Task: estimate the PET-OMat-S (machine-learned potential) result for In3Al2Sb3As2 (Cm).
Answer: average volume per atom 31 Å3/atom

Task: estimate the SevenNet-l3i5 (machine-learned potential) result for CaCoGe (P4/nmm) (remark: doubtful: it relaxed to a cell whose proportions differ from the given one's by over 8%).
Answer: average volume per atom 21 Å3/atom

Q: What does BEEF-vdW give for Ag2CuPO4 (P1) ([001] axis strained uniaxially by -1.6%)?
A: The average volume per atom is 14 Å3/atom.

Task: estimate the PBEsol result for CsCuF4 (P4/mmm).
Answer: average volume per atom 16 Å3/atom

Task: estimate the PET-OMat-S (machine-learned potential) result for Ba2Au6SiGe (P4mm) (2 GPa).
Answer: average volume per atom 23 Å3/atom

Q: What does r2SCAN+D3(BJ)-ATM give for Ba3OS2 (P-3m1) (P3m1 ordering, 33% unlike pairs)?
A: The average volume per atom is 28 Å3/atom.

Task: estimate the rVV10 result for C14H14N4O6 (P-1) (+3% uniaxial strain along [100]).
Answer: average volume per atom 9 Å3/atom
Experiment gives unstrained C14H14N4O6 (P-1) a volume of 9.08 Å³/atom (100 K, diffraction).

Task: estimate the BEEF-vdW result for Hf2ZrPd4Ge2Si2 (Immm).
Answer: average volume per atom 17 Å3/atom

Task: estimate the PBEsol+D3 result for In5P2AsSb2 (I-4m2).
Answer: average volume per atom 29 Å3/atom

Q: What does rev-vdW-DF2 give for Sc2GeCl2 (R-3m)?
A: The average volume per atom is 22 Å3/atom.

Q: What does r2SCAN give for Ba5Se4Te (I4/m)?
A: The average volume per atom is 38 Å3/atom.

Task: estimate the EAM (force field) result for AlCu5 (P2/m) (remark: doubtful: it relaxed to a cell whose proportions differ from the given one's by over 8%).
Answer: average volume per atom 13 Å3/atom

Task: estimate the PET-OMat-S (machine-learned potential) result for tantalum digermanide (TaGe2) (P6222).
Answer: average volume per atom 16 Å3/atom
In the lab, it shows a volume of 15.79 Å³/atom (diffraction).

Task: estimate the PBEsol result for ScAl3N4 (R3m) ((11-20) in-plane biaxial strain of -1.5%).
Answer: average volume per atom 11 Å3/atom

Task: estimate the r2SCAN result for Ru2NiAl3 (P4/mmm).
Answer: average volume per atom 13 Å3/atom

Task: estimate the r2SCAN result for α-cristobalite germanium oxide (P41212) ([100] axis strained uniaxially by -1%).
Answer: average volume per atom 15 Å3/atom
In experiments on unstrained GeO2 (P42/mnm), the volume is 9.26 Å³/atom (diffraction).